DFT results

compound; space group; theory; average volume per atom [Å³/atom]; experimental value
ZrN; Immm; PBE; 12; ZrN (Fm-3m): volume = 11.99 Å³/atom (diffraction)